rhombohedral CuBaGe$_{2}$ (R-3m), in the unit cell of BaPdGe$_{2}$ / GGA-PBEsol / computed band gap 0.00 eV
NiAs-type titanium arsenide, at 6 gigapascals / HSE06 hybrid DFT / computed band gap 0.00 eV
GeS2 (P42/mnm) / HSE12s / computed band gap 0.22 eV [measured: GeS2 (phase not stated): band gap 3.4 eV]
monoclinic Al$_{2}$S$_{3}$ (aluminum sulfide) (C2/m), biaxially strained by -3% in the (001) plane / DD-RSH-CAM / computed band gap 4.05 eV [measured: unstrained Al2S3 (P61): band gap 4.1 eV]
MnWPt10 (C2/m) / HSE06 hybrid DFT (remark: not the ground state) / computed band gap 0.00 eV
rhombohedral LaLuC$_{2}$ (R-3m) / r2SCAN+rVV10 / computed band gap 0.00 eV
monoclinic Ti$_{6}$CdLi$_{2}$C$_{3}$ (Cm) / AM05 / computed band gap 0.00 eV
tetragonal CoYGe (P4/nmm) / r2SCAN meta-GGA / computed band gap 0.00 eV [measured: CoYGe (Pnma): band gap 0 eV (a metal, no gap)]
rhombohedral GaAl$_{2}$Sb$_{3}$ (R3) / GGA-PBEsol / computed band gap 0.43 eV
tetragonal Hf$_{4}$CB$_{3}$ (P4/mmm) / HISS / computed band gap 0.00 eV
cubic NiCo (Pm-3m) / TM / computed band gap 0.00 eV
MoSi2-type AlAu$_{2}$ (I4/mmm), biaxially strained by -1% in the (001) plane / HSE12 / computed band gap 0.00 eV [measured: unstrained AlAu2 (phase not stated): band gap 0 eV (metallic, no gap)]